{"compound": "Br1 N4 Si1 Y3", "space_group": "P-43m", "method": "HSE06@PBE", "calculated bandgap energy [eV]": 3.11}
{"compound": "Cu2 O4 Si1 Zn1", "space_group": "P-3m1", "method": "PBEsol", "net magnetic moment μ [μB/atom]": 0.00}
{"compound": "Al2 B5 P8 Sc1", "space_group": "Cm", "method": "r2SCAN", "average electron effective mass [m0]": 0.35}
{"compound": "Ga4 N3 P1", "space_group": "P-6m2", "method": "PBEsol+D3(BJ)", "remark": "doubtful: it relaxed to a cell whose proportions differ from the given one's by over 8%", "E_f [eV/atom]": 0.44}
{"compound": "Ta4Co7Cu", "space_group": "C2/m", "system": "-1% biaxial strain in the (100) plane", "method": "PBEsol", "first-shell Cu bond distance (max.) [angstrom]": 2.369, "lattice strain Δd/d_0 of the (100) planes [%]": 0.745}
{"compound": "C1 Si1", "space_group": "P3m1", "method": "GFN1-xTB (tight binding)", "remark": "without LO-TO splitting", "highest optical phonon frequency at Γ [cm⁻¹]": 830, "measured": "C1 Si1 (3-layer polytype, F-43m): highest zone-centre phonon = 795 cm⁻¹ (Raman)"}
{"compound": "Mg2 O3 Zn1", "space_group": "P-3m1", "system": "uniaxially strained by -2% along [0001]", "method": "SevenNet-0 (machine-learned potential)", "remark": "without LO-TO splitting", "highest optical phonon frequency at Γ [cm⁻¹]": 600}
{"compound": "Fe1 S3 Sc1", "space_group": "Pm-3m", "method": "SevenNet-0 (machine-learned potential)", "volume per atom [Å³ per atom]": 16.3}
{"compound": "Li1 Na5 S6", "space_group": "Amm2", "method": "WC", "calculated smallest direct gap [eV]": 1.506}
{"compound": "Cl6 K2 Sn1", "space_group": "Fm-3m", "method": "r2SCAN", "remark": "doubtful", "directionally averaged hole effective mass (harmonic mean) [m0]": 1.171}
{"compound": "Au1 Lu1 Os1 Y1", "space_group": "F-43m", "method": "PBE", "volume per atom [Å³ per atom]": 20.8}
{"compound": "Hf2 O8 Si1 Sn1", "space_group": "Imm2", "method": "PBEsol", "directionally averaged hole effective mass (harmonic mean) [m0]": 1.688}